Simulation summary

Task: estimate the PET-OMat-S (machine-learned potential) result for Ca2La4CoNi3 (Cm).
Answer: cell volume per atom 27 Å³ per atom

Q: What does r²SCAN+D3(BJ)+SOC give for SrMgAgSn2 (I-4m2) (uniaxially strained by +1.5% along [001])?
A: The cell volume per atom is 26 Å³ per atom.

Measurements on ZrO2 (P21/c) find a volume of 11.73 Å³/atom (298 K, diffraction).
Task: estimate the r2SCAN meta-GGA result for ZrO2 (Pbca).
Answer: cell volume per atom 13 Å³ per atom

Task: estimate the DFT (PBEsol) result for Mg2ZnCu2O5 (Imm2).
Answer: electronic DOS in a window of about ±0.2 eV centered on the Fermi energy 0.462 states/eV per atom, spin polarisation of the electronic states near the Fermi level -79.57 % and largest atomic spin magnetic moment 0.585 μ_B

Task: estimate the r2SCAN meta-GGA result for CrReNi8 (P4/m) (remark: without LO-TO splitting).
Answer: highest optical phonon frequency at Γ 292 cm^-1

Task: estimate the HSE06 hybrid DFT result for RbPtH2 (Cmcm).
Answer: cell volume per atom 21 Å³ per atom

Q: What does HSEsol give for TiPd4 (I4/m)?
A: The cell volume per atom is 14 Å³ per atom.

Task: estimate the SOGGA11 result for InAl2N3 (P3m1) (under 3 GPa).
Answer: cell volume per atom 12 Å³ per atom

Q: What does DFT (PBEsol) give for AgAuSn8 (C222) (biaxially strained by -2% in the (100) plane) (remark: without LO-TO splitting)?
A: The highest optical phonon frequency at Γ is 156 cm^-1.

Task: estimate the r2SCAN meta-GGA result for HgPbSe (P3m1).
Answer: theoretical electronic band gap 0.5 eV

Q: What does r2SCAN meta-GGA give for Ba2TlAlO5 (Imma)?
A: The density is 6.727 g/cm3, the average nearest-neighbor distance is 2.096 Å, the a is 5.897 Å, the unit-cell edge length b is 15.64 Å, the unit-cell edge length c is 6.272 Å and the mean distance between the thallium site and the 6 closest atoms is 2.262 Å.

Q: What does r2SCAN meta-GGA give for CoAgCu3 (R3m)?
A: The cell volume per atom is 13 Å³ per atom.